[HSE12] WMoS3Se, two-dimensional structure: theoretical maximum gap around the Fermi energy = 2.534 eV, theoretical E_LUMO − E_HOMO = 2.534 eV
[DFT-PBEsol] Ba2ScTaO6 (space group P4/mmm): theoretical maximum gap around the Fermi energy = 1.079 eV, theoretical E_LUMO − E_HOMO = 1.079 eV; vs measured: Ba2ScTaO6 (Fm-3m): band gap = 4.66 eV (powder, diffuse reflectance)
[GW (G₀W₀@r²SCAN)] Na2PbI4 (space group Cmmm): theoretical maximum gap around the Fermi energy = 4.227 eV, theoretical E_LUMO − E_HOMO = 4.227 eV
[HSE06+D3(BJ)] Mg2CdSn3O6 (space group Cm), neutral Cd vacancy, 48-atom host supercell: theoretical maximum gap around the Fermi energy = 1.668 eV, theoretical E_LUMO − E_HOMO = 0.742 eV